Simulation summary

Within SevenNet-l3i5 (machine-learned potential), MnCu2Sb (space group Fm-3m) (remark: without LO-TO splitting) is found to have a highest-frequency Γ mode without LO–TO splitting of 147 cm⁻¹.

Measurements on BaSnO3 (Pm-3m) find a smallest direct gap of 3.1 eV (cubic perovskite, single crystal, optical transmission). cubic BaSnO3 (space group Pm-3m) was studied in r2SCAN, where its calculated minimum vertical band gap equals 2.032 eV.

BeCdGe2Bi4 (space group I-4) was studied in PBEsol, where its V/N equals 30.8 Å3/atom.

MgScTiCSn (space group Pmmm) (uniaxial [010] strain of +1.5%) was studied in PBEsol+DMFT, where its calculated VBM–CBM gap equals 0.00 eV.

cubic perovskite CsYbCl3 (uniaxial [110] strain of +0.8%) was studied in r2SCAN, where its V/N equals 31.8 Å3/atom.

Within PBEsol, KCu3O2 (space group P2) is found to have a bulk elastic modulus of 50 GPa.

NbMoN (space group P4/nmm) was studied in PET-OMAD-S (machine-learned potential), where its minimum optical phonon frequency ω_min at the Γ point (imaginary modes negative) equals 138.2 cm⁻¹.

In the lab, Li0.5Ag0.5GaSe2 (alloy, I-42d) shows a band gap of 2.2 eV. Within HISS, LiAgGa2Se4 (space group I-4) is found to have a calculated VBM–CBM gap of 2.83 eV.

HfCuIn (space group P6_3mc) was studied in LDA, where its calculated VBM–CBM gap equals 0.00 eV.

Within PBEsol+DMFT, Lu2PdAg (space group P4/mmm) is found to have a largest long-lived d-shell local moment in the paramagnetic state of 0.000 μ_B, a maximum short-time (τ = 0) d-shell moment of 0.772 μ_B and a quasiparticle mass enhancement of 1.004.

Y8Si5C (space group I-4) (-1.2% biaxial strain in the (001) plane) was studied in r2SCAN, where its average DOS within approximately ±0.4 eV of the Fermi level equals 0.337 states/eV per atom, its strain energy per atom equals 3.959 meV atom⁻¹ and its average of the two in-plane principal stresses (tension taken as positive) equals -2.333 GPa.

Cs3PS3 (space group R3m) (uniaxial [1-100] strain of +1.5%) was studied in BLYP (remark: doubtful: it relaxed to a cell whose proportions differ from the given one's by over 8%), where its V/N equals 40.5 Å3/atom.

Within PBEsol, Mg7S3SeTe3 (space group R3m) is found to have a heat of formation of -1.08 eV/atom.

BaSrB2O5 (space group P1) was studied in MACE-MPA-0 (machine-learned potential), where its bulk elastic modulus equals 65 GPa.

LaScNi2Ga2 (space group P-3m1) (cell parameters taken from LaScNi2Sn2) was studied in LDA, where its calculated VBM–CBM gap equals 0.00 eV.

CdZn3Hg2S5Se (space group Cm) was studied in HSE06, where its mean bond length between the Cd site and its 4 nearest neighbours equals 2.570 angstrom.

SnGeSe3 (space group R-3) was studied in HSE06 (remark: doubtful: it includes the strain energy of another functional's geometry), where its heat of formation equals -0.12 eV/atom.

Within r2SCAN+D4, LiAgF2 (space group P6_3/mmc) is found to have a V/N of 10.8 Å3/atom.

AgHg2InSe4 (space group I-42m) (-3% biaxial strain in the (001) plane) was studied in PBEsol, where its strain energy per atom equals 6.371 meV atom⁻¹ and its average of the two in-plane principal stresses (tension taken as positive) equals -1.245 GPa.

BaCu2GeS3Se (space group P1) was studied in PBEsol, where its electron band mass equals 0.43 mₑ.

Within PBEsol, Pb4CGe3 (space group P-4m2) (remark: metallic, and in good metals electrons carry most of the heat; the lattice part leaves out scattering by electrons, so may be too high) is found to have a minimum optical phonon frequency ω_min at the Γ point (imaginary modes negative) of 23.33 cm⁻¹, a directionally averaged lattice thermal conductivity κ_L at 300 K of 3.523 W/mK, an in-plane (⊥ c) lattice thermal conductivity at 300 K of 3.881 W/mK, a c-axis lattice thermal conductivity at 300 K of 2.808 W/mK and a directionally averaged lattice thermal conductivity at 300 K without isotope scattering of 3.559 W/mK.

Within r2SCAN, SrPdAuSi2 (space group I-4m2) (+1.2% uniaxial strain along [110]) is found to have an average DOS within approximately ±0.2 eV of the Fermi level of 0.412 states/eV per atom, a strain energy per atom of 0.700 meV atom⁻¹ and an applied uniaxial stress (σ > 0 for tension) of 0.965 GPa.

Within DD-r2SCANH, ordered MgS0.25Se0.75 (space group Pm-3m) (uniaxial [001] strain of -1.5%) is found to have a calculated VBM–CBM gap of 3.39 eV.

TiZn2Al (space group P4/mmm) was studied in r2SCAN, where its average DOS within approximately ±0.2 eV of the Fermi level equals 0.359 states/eV per atom and its mean Fermi velocity ⟨v_F⟩ equals 5.485 10⁵ m/s.